DFT results

crystal, symmetry, case, method, remark, result, experiment
CsErO2, "P63/mmc, #194", -, "PBEsol, with HSE06's band energies", -, "acoustic phonon contribution to electron resistivity (to the nearest 5%) 5 %; electron momentum relaxation time 14 fs; best-axis electron mobility from a full-matrix-element calculation 63 cm2/V·s; magnitude of the thermoelectric power α for electron doping of 10¹⁸ cm⁻³ within that model 450 μV K⁻¹; DOS effective mass m*d of electrons with HSE06 band energies 1.13 m₀; basal-plane electron mobility (tetragonal, trigonal or hexagonal crystal) 63 cm2/V·s", -
Ba5Mg4Zn4, "I4/m, #87", -, DFT-r2SCAN, -, K0 23 GPa, -
Co2RuAl, Fm-3m, -, DFT-r2SCAN, -, modulus of elasticity in shear 102 GPa; Young's modulus 262 GPa, -
Na3LiTeO5, "P-1, #2", -, DFT-r2SCAN, -, modulus of elasticity in shear 43 GPa; Young's modulus 106 GPa, -
Tc4Al11, "P-1, #2", -, "r2SCAN, with independent particles", -, imaginary part of the film's refractive index at 365 nm 2.31; thin-film refractive index (n) at λ = 365 nm 3.78, -
ScPt2, "I41/amd, #141", -, DFT-r2SCAN, -, modulus of elasticity in shear 83 GPa; Young's modulus 217 GPa, -
Ta2Fe3Ge, "P63/mmc, #194", (10-10) slab, DFT-r2SCAN, -, surface formation energy 2.5 J/m^2, -
Zn3GaAlO6, "R3m, #160", -, Boltzmann equation in r2SCAN, -, "off-diagonal share of κ_lat at 300 K with the r2SCAN meta-GGA 2.42 %; κL anisotropy (max/min) at 300 K from the r²SCAN phonon BTE 1.57; smallest eigenvalue of the κL tensor at 300 K (r2SCAN-BTE) 10.15 W/(m·K); r2SCAN average phonon linewidth-to-frequency ratio at 300 K 1.9 %; isotropic average of the lattice thermal conductivity tensor at 300 K (Boltzmann transport, r2SCAN meta-GGA) 13.99 W/(m·K)", -
andalusite (Al2SiO5), -, -, DFT-HSE06, -, V/N 11 Å3/atom, "volume 10.70 Å³/atom (298 K, diffraction)"
AgTi3Se6, "R-3, #148", -, "r2SCAN, with independent particles", -, imaginary part of the film's refractive index at 248 nm 1.91; thin-film refractive index (n) at λ = 248 nm 1.78, -
Mg3Nb2O8, "Cmce, #64", -, "r2SCAN, of the electrons alone, at long wavelengths", -, birefringence magnitude 0.017; refractive index 1.846, -
Na2Lu2B2TeO10, "P21/c, #14", -, an optimally tuned hybrid with spin-orbit coupling, -, calculated bandgap 6.2 eV, -
Sc4GeTe3, "I4/mmm, #139", -, "the bands' velocities (r2SCAN, with PBEsol's spin-orbit correction)", -, "ħω_p (r2SCAN, incl. any SOC correction) 3.57 eV", -
AgBiOTe, "P4/nmm, #129", -, r2SCAN+rVV10, -, V/N 21 Å3/atom, -
Mg2Cd2Te3Se, "C2, #5", (210) slab, r2SCAN+rVV10, -, surface formation energy 0.5 J/m^2, -
VFe6Ge, "R-3m, #166", -, DFT-r2SCAN, -, K0 162 GPa, -
Bi2Te3, C2/m, -, derived from perturbation theory for the dielectric response (r2SCAN), -, refractive index for light polarised along the slowest principal axis 5.19; average Born effective charge of Bi 4.83 e, -
carbon, "Immm, #71", -, G₀W₀@r2SCAN, -, calculated G0W0+SOC direct band gap 1.97 eV; calculated difference between the direct and fundamental band gaps (G0W0+SOC) 0.20 eV, -
BaZr4Te8, "R-3m, #166", -, "the Boltzmann equation for a metal (on r2SCAN's electron-phonon coupling, with PBEsol's spin-orbit correction)", -, "r2SCAN electron mean free path at 300 K, including any spin-orbit correction 3.4 nm; phonon contribution to the electrical resistivity at 300 K at the r2SCAN level, with any spin-orbit coupling (SOC) correction included 119.46 μΩ cm; r2SCAN square-wire resistivity ρ (w = 8 nm, T = 300 K, any SOC correction included) 103.4 μΩ cm; electron transport relaxation time τtr at 300 K (Drude model, r2SCAN, incl. any SOC correction) 6.0 fs; ratio of the resistivity along the least conductive direction to that along the most conductive 19.96; phonon-limited resistivity along the most conductive direction at 300 K 81.64 μΩ cm", -
α-gadolinium pyrosilicate, -, -, "r2SCAN, with HSE06's ε∞", -, top of the phonon spectrum at Γ with the LO–TO correction applied 1080 cm⁻¹, -
BeZnSn2As4, I-4, -, DFT-r2SCAN, -, net magnetization 0.0 μ_B/atom, -
Cu3HfTe4, "P-43m, #215", -, r2SCAN+rVV10, -, formation enthalpy -0.4 eV per atom, -
TiRhSi, "Pnma, #62", -, DFT-r2SCAN, -, r2SCAN resistivity of a square wire of width 8 nm at 300 K 105.0 μΩ cm, -
tantalum pentoxide, "C2, #5", -, "an independent-particle absorption spectrum (r2SCAN, shifted to HSE06's gap)", -, calculated optical absorption edge minus bandgap 0.53 eV; birefringence (λ = 589 nm) 0.288; refractive index n (λ = 589 nm) 2.34, "Ta2O5 (phase not stated): refractive index 2.24 (single crystal, at 514.5 nm)"
Zn4Si2O7(OH)2·H2O, Imm2, (310) surface, r2SCAN+rVV10, perhaps lowered by a distortion, surface formation energy 0.8 J/m^2, -
Cu2FeO2(BO3) ludwigite, -, -, "r2SCAN+U with the gap of HSE06, with independent particles", -, imaginary part of the film's refractive index at 248 nm 0.74; thin-film refractive index (n) at λ = 248 nm 2.43, -
V2Cr2C3, "Cmcm, #63", -, DFT-r2SCAN, -, calculated bandgap 0.0 eV, -
alpha-zinc pyrovanadate, -, -, "AMSET without the carriers' screening of phonons (r2SCAN's bands fitted to HSE06's, with spin-orbit coupling)", -, "μn at 900 K from AMSET 1 cm2/V·s; n-type PF_max at 900 K calculated with AMSET 1.7 μW/(cm K²); thermoelectric power from AMSET for 10¹⁹ electrons/cm³ at 900 K -554 μV K⁻¹; peak n-type ZT at 900 K with an assumed lattice thermal conductivity 0.15; AMSET electron mobility along the second-best axis at 900 K 1 cm2/V·s; 1/τ_POP (electrons, pure crystal, 900 K) 740.2 per ps", -
PbPr2S4, I-42d, (100) surface, r2SCAN+rVV10, may be polar, surface formation energy 0.9 J/m^2, -
cubic strontium titanate, -, "gap: HSE06, wavelength: 589, thickness: 500", "r2SCAN with independent particles and HSE06's gap, at long wavelengths", -, static refractive index in the independent-particle approximation 2.23; IPA birefringence Δn(0) in the static limit 0.000, "refractive index 2.41 (cubic, mean index); SrTiO3 (phase not stated): size of the birefringence 0.001 (single crystal, 99% 18O-substituted, ferroelectric, approximate low-temperature maximum, zero field, rotating analyzer)"
Li2ZnGeO4, Pc, -, DFT-r2SCAN, -, "Debye-averaged speed of sound 3.68 km/s; fastest elastic wave speed in any crystal direction 6.34 km/s; slowest speed of sound in any crystal direction 3.08 km/s; polycrystalline specific acoustic impedance ρv_L 25.1 MRayl; Cahill–Watson–Pohl κL,min at T = 300 K 1.21 W/(m·K)", -
ZrPd2, "I4/mmm, #139", -, DFT-r2SCAN, -, fraction of the positive contribution to thermal expansion canceled by modes with negative Grüneisen parameters at 300 K (r2SCAN) 0.00 %; direction-averaged CLTE at 300 K (full QHA with r2SCAN) 11.5 ppm/K, -